Crystal & Space group & System & Method & Remark & Result & experiment \\
\hline
ScInO2ClBr & Pmm2 & - & DD-RSH-CAM & - & computed electronic band gap 5.21 eV & - \\
hexagonal PdAuO2 & P63/mmc, No. 194 & - & DFT-r2SCAN & - & calculated density 9.703 g/cm3; mean NN distance 2.019 Å; a-axis lattice constant 3.334 Å; unit cell dimension c 11.93 Å; average distance from the Au site to its 6 nearest neighbors 2.176 Å & - \\
rhombohedral GaSbAs2 & R-3m, No. 166 & - & PET-MAD-S 1.6 (machine-learned potential) & - & second-order elastic constant C44 43.39 GPa; polycrystalline Poisson's ratio ν (Hill average) 0.256; longitudinal wave speed cL in a polycrystal 4.286 km/s; transverse wave speed cT in a polycrystalline solid 2.456 km/s; Debye temperature from elastic constants 292.1 K & - \\
TaNiB4 & Cmmm & - & PBEsol+DMFT & - & computed electronic band gap 0.00 eV & - \\
wurtzite Si0.5Ge0.5 & P63mc, No. 186 & at 4 gigapascals & DFT-HSE06 & - & computed electronic band gap 0.90 eV & Si0.5Ge0.5 (alloy, amorphous): optical gap 1.43 eV (film, hydrogenated a-Si,Ge:H, about 50 at.% Ge, magnetron sputtered, Tauc plot) \\
trigonal ZrPt2Se6 & P-3m1, No. 164 & - & r2SCAN-L & doubtful: it includes the strain energy of another functional's geometry & ΔEf -0.76 eV per atom & - \\
tetragonal caesium tellurate & I4/mmm, No. 139 & - & DFT-r2SCAN & - & hole effective mass mh* harmonically averaged over directions 1.737 m_0 & - \\
tetragonal Zr4W & I4/m, No. 87 & fixed Ti4W cell & GAM & - & electronic DOS in a window of about ±0.2 eV centered on the Fermi energy 1.127 states/eV per atom & - \\
rhombohedral CsCd2BO3BrCl & R3, No. 146 & - & Hartree-Fock & - & second-order elastic constant C33 27.70 GPa; second-order elastic constant C44 4.86 GPa; polycrystalline Poisson's ratio ν (Hill average) 0.334; longitudinal wave speed cL in a polycrystal 3.448 km/s; transverse wave speed cT in a polycrystalline solid 1.722 km/s; Debye temperature from elastic constants 185.2 K & - \\
rhombohedral Li3PS3 & R3m, No. 160 & - & DFT-PBEsol & - & computed electronic band gap 2.23 eV & - \\
tetragonal SrMgZnGa2 & I-4m2, No. 119 & +1.5% (110) biaxial strain, out-of-plane dimension fixed & DFT-PBEsol & - & lowest zone-centre optic mode frequency (negative when imaginary) 88.43 cm-1 & - \\
rhombohedral CsNdS2 & R-3m, No. 166 & - & DFT-PBEsol & - & computed electronic band gap 0.00 eV & - \\
tetragonal Cu4TiS4 & I-42m, No. 121 & - & r2SCAN+SOC & - & cell volume per atom 17.2 A^3/atom & - \\
BeCd2ZnSe4 & R3m & - & HISS+SOC & - & computed minimum direct energy gap 2.156 eV & - \\
hexagonal HfPtSi & P-62m, No. 189 & - & DFT-r2SCAN & - & computed electronic band gap 0.00 eV & - \\
trigonal SiSbH & P3m1, No. 156 & - & TASK & - & electron band mass 0.27 m_0 & - \\
tetragonal Be2Hg2ZnS5 & I-4m2, No. 119 & - & PET-MAD-S 1.6 (machine-learned potential) & - & cell volume per atom 19.6 A^3/atom & - \\
rhombohedral LaCuSeTe & R-3m, No. 166 & - & DFT-r2SCAN & - & computed electronic band gap 0.85 eV & - \\
trigonal Ba2SrAs2 & P-3m1, No. 164 & - & DFT-PBEsol & - & Voigt–Reuss–Hill shear modulus 13.60 GPa; Young's modulus E in the Hill approximation 36.01 GPa; second-order elastic constant C11 54.97 GPa; second-order elastic constant C12 30.90 GPa; second-order elastic constant C13 22.49 GPa & - \\
tetragonal magnesium selenate & I-4, No. 82 & - & DFT-r2SCAN & - & ΔEf -1.49 eV per atom & MgSeO4 (phase not stated): formation enthalpy -968.51 kJ/mol (298 K) \\
cubic MgRuTe & F-43m, No. 216 & - & PET-MAD-S 1.6 (machine-learned potential) & - & ΔEf -0.11 eV per atom & - \\
LiO8 & F222 & - & DFT-r2SCAN & - & ΔEf -0.20 eV per atom & - \\
trigonal HfMoC & P31m, No. 157 & - & DFT-PBEsol & - & electronic DOS in a window of about ±0.2 eV centered on the Fermi energy 0.587 states/eV per atom; Voigt–Reuss–Hill shear modulus 129.7 GPa; Young's modulus E in the Hill approximation 330.5 GPa; second-order elastic constant C11 418.1 GPa; second-order elastic constant C12 146.4 GPa; second-order elastic constant C13 161.5 GPa & - \\
tetragonal titanium diboride & I41/amd, No. 141 & - & DFT-PBEsol & - & cell volume per atom 8.3 A^3/atom & TiB2 (P6/mmm): volume 8.59 Å³/atom (diffraction) \\